CuMo2SbO8 (C2/c): theory against experiment

Volume: calculated: r²SCAN 12.19 Å³/atom | experiment: 12.21 Å³/atom (diffraction)